DFT results

Calculations on monoclinic PtSnS4 in P2/m with PW91 yield a computed electronic band gap of 0.68 eV.
Calculations on Ni3Sn4 in C2/m with PW91 yield a near-Fermi-level density of states (DOS, window half-width ≈ 0.2 eV) of 0.436 states/eV per atom.
With PBE, we obtain for Nb on the W site in delta-WN (substituted fraction x = 1/18) a near-Fermi-level density of states (DOS, window half-width ≈ 0.4 eV) of 0.520 states/eV per atom.
With PBE, we obtain for a neutral Ge interstitial in monoclinic Si5C3Ge2 in Cm (supercell of 30 atoms) a largest atomic shift in the host crystal of 1.198 Å.
With rev-vdW-DF2, we obtain for α-PbO a computed electronic band gap of 1.31 eV. When it is measured, the band gap is 1.94 eV (300 K, optical absorption).
With SCAN, we obtain for α-PbO2-type GeO2 (remark: doubtful: it includes the strain energy of another functional's geometry) a formation energy of -1.82 eV atom⁻¹. As measured, GeO2 (phase not stated) has a formation enthalpy of -580 kJ/mol (298 K).
With PBE, we obtain for a trigonal GaInAsP(11-20) slab in P3m1 (8.3 Å slab) an electron affinity (EA) of 3.90 eV.
With PET-OMat-S (machine-learned potential), we obtain for a neutral Si vacancy (4-fold site) in orthorhombic TiSrSi2 in Pmc21 (32-atom cell, chemical potentials of the pure elements) a ΔE_f of 1.14 eV.
Calculations on phi-In2Ag with PW91 (remark: doubtful: it includes the strain energy of another functional's geometry) yield a formation energy of -0.03 eV atom⁻¹.
Calculations on a 2D sheet of monoclinic Sn3S4Se2 in Cm (1-layer) with PBE+D3(BJ) yield a cleavage energy of 0.33 J m-2.
With r2SCAN, we obtain for a 2D sheet of trigonal HfSSe in P3m1 (2 monolayers) a computed lowest direct bandgap of 1.873 eV.
With PBE, we obtain for a 2D sheet of monoclinic TiHfS2Se2 in P2/m (2 monolayers) a work function of 5.52 eV.